When ErIrSi<sub>3</sub> (#107) (uniaxial strain ε = +1.6% along [001]) is calculated with MGGAC, the net spin moment is 0.53 μB per atom.

We ran HSE06 on HfTi<sub>3</sub>CN<sub>2</sub> (#1) (uniaxial strain ε = -0.8% along [100]) and found that its average volume per atom is 11.5 Å³ per atom.

When RuPdNi<sub>2</sub>B<sub>2</sub> (#42) (-2.4% equibiaxial strain in (010)) is calculated with SCAN (remark: doubtful: the average over energy may be far from the value at the Fermi level itself, and can even change the other way), the N(E) within ~0.2 eV of E<sub>F</sub> is 0.404 states/eV per atom.

We ran SevenNet-0 (machine-learned potential) on Mn<sub>2</sub>Mo (#194) (remark: without LO-TO splitting) and found that its highest Γ-point phonon frequency is 296 1/cm.

When Sr<sub>3</sub>Ge<sub>2</sub>O<sub>7</sub> (#139) is calculated with HSE06, the calculated bandgap is 3.42 eV.

When CoPd (#156) is calculated with PBEsol, the average volume per atom is 12.7 Å³ per atom.

We ran r²SCAN on CsInBiH (P3m1) (-2% biaxial strain in the (0001) plane) and found that its average volume per atom is 33.0 Å³ per atom.

We ran HSE06 on SrPdAs<sub>2</sub>O<sub>6</sub> (#160) and found that its m<sub>e</sub>* is 0.97 m_e.

When C<sub>18</sub>Br<sub>6</sub> (#43) is calculated with vdW-DF2, the average volume per atom is 20.6 Å³ per atom. When it is measured, the volume is 19.28 Å³/atom (150 K, diffraction).

When SrPdCl<sub>6</sub> (#148) is calculated with r²SCAN, the average volume per atom is 25.9 Å³ per atom.

When Pt<sub>2</sub>B (#194) is calculated with PBEsol, the ΔE<sub>f</sub> is -0.20 eV/atom.

When Au<sub>2</sub>Zn<sub>3</sub>Ga<sub>3</sub> (#155) is calculated with PET-OMAD-S (machine-learned potential), the ΔE<sub>f</sub> is -0.15 eV/atom.

We ran PET-OMat-S (machine-learned potential) on NaCaSbCl<sub>6</sub> (#149) and found that its average volume per atom is 29.4 Å³ per atom.

When Y12AlSn3 (P4/mmm) is calculated with MACE-MPA-0 (machine-learned potential), the c<sub>44</sub> is 38.06 GPa, the Poisson's ratio (Voigt–Reuss–Hill average) is 0.229, the polycrystalline longitudinal sound velocity is 3.940 km/s, the speed of sound (shear waves, polycrystal) is 2.336 km/s and the θ<sub>D</sub>^el is 252.0 K.

We ran SCAN on BaLaTi<sub>2</sub>C<sub>5</sub> (#123) (remark: doubtful: it includes the strain energy of another functional's geometry) and found that its ΔE<sub>f</sub> is 0.32 eV/atom.

When ThTeF2 (Pmmn) is calculated with HSE06, the calculated smallest direct gap is 2.157 eV and the median photon energy hν for optical transitions is 5.652 eV.

We ran PET-OMat-S (machine-learned potential) on Mn<sub>3</sub>Pt<sub>5</sub> (#10) and found that its Hill-averaged shear modulus G<sub>H</sub> is 63.83 GPa, its VRH-averaged elastic modulus E is 170.4 GPa, its Poisson's ratio (Voigt–Reuss–Hill average) is 0.335, its polycrystalline longitudinal sound velocity is 4.054 km/s, its speed of sound (shear waves, polycrystal) is 2.019 km/s and its θ<sub>D</sub>^el is 272.8 K.

We ran HSE06 on ordered MnGaAl<sub>0.5</sub>In<sub>0.5</sub> (#25) (Pmm2-ordered, unlike-pair fraction 0%) and found that its net spin moment is 0.97 μB per atom.

We ran HISS on Au<sub>7</sub>Cu (#65) (remark: doubtful: it relaxed to a cell whose proportions differ from the given one's by over 8%) and found that its N(E) within ~0.2 eV of E<sub>F</sub> is 0.201 states/eV per atom.

We ran PET-OMat-S (machine-learned potential) on Co<sub>13</sub>Sn<sub>3</sub> (#221) and found that its average volume per atom is 12.7 Å³ per atom.

We ran r2SCANh on ordered Sn<sub>0.4</sub>Ge<sub>0.6</sub>Se<sub>0.4</sub>Te<sub>0.6</sub> (#44) and found that its calculated smallest direct gap is 0.466 eV.

We ran HSE06+D3 on ZrMo<sub>2</sub>O<sub>8</sub> (#164) (uniaxial strain ε = -1% along [1-100]) and found that its unit-cell parameter a is 5.825 angstrom, its c is 6.119 angstrom, its mass per unit volume is 3.769 g/cc, its mean distance to the closest neighbouring atom is 1.770 angstrom, its min. Zr–1NN distance is 2.069 angstrom and its distance from zirconium to the furthest atom in its first coordination sphere is 2.073 angstrom. Experiment gives unstrained ZrMo2O8 (monoclinic, C2/c) a density of 4.771 g/cm³ (powder, X-ray density, X-ray diffraction).

When rock-salt CdO (under uniaxial strain of +2.25% in the [001] direction, other dimensions fixed) is calculated with HSE03, the calculated bandgap is 0.54 eV. When unstrained CdO (Fm-3m) is measured, the band gap is 0.84 eV (100 K, thermoreflectance).

We ran PET-OMAD-S (machine-learned potential) on Li<sub>3</sub>AgSc<sub>4</sub>Se<sub>8</sub> (#164) and found that its c<sub>44</sub> is 20.93 GPa, its Poisson's ratio (Voigt–Reuss–Hill average) is 0.271, its polycrystalline longitudinal sound velocity is 4.290 km/s, its speed of sound (shear waves, polycrystal) is 2.404 km/s and its θ<sub>D</sub>^el is 292.5 K.

When ordered Ca<sub>0.5</sub>Sr<sub>0.5</sub>ZrO<sub>3</sub> (#121) (under 4 GPa) is calculated with optB88-vdW, the calculated bandgap is 3.77 eV.

We ran r²SCAN on KBiSSe (Cm) (remark: doubtful) and found that its directionally averaged hole effective mass (harmonic mean) is 1.694 m_e.

When MgTi<sub>2</sub>O<sub>4</sub> (#63) is calculated with PET-OMat-S (machine-learned potential), the average volume per atom is 10.0 Å³ per atom.

We ran r2SCAN+rVV10 on BaYMn<sub>4</sub>P<sub>4</sub> (#123) (under 3 GPa) and found that its calculated bandgap is 0.00 eV.

We ran SCAN on AgAuSn (F-43m) and found that its ΔE<sub>f</sub> is -0.11 eV/atom.

We ran MACE-MPA-0 (machine-learned potential) on Lu<sub>3</sub>CuO<sub>6</sub> (#2) (uniaxial strain ε = +3% along [010]) and found that its average volume per atom is 12.5 Å³ per atom.

We ran r²SCAN on CaMg<sub>3</sub>La<sub>2</sub>Ni<sub>4</sub> (#21) and found that its ΔE<sub>f</sub> is -0.10 eV/atom.

We ran r²SCAN on SnMgO<sub>2</sub> (#11) (at the lattice parameters of SnCdO<sub>2</sub>) and found that its directionally averaged hole effective mass (harmonic mean) is 1.227 m_e.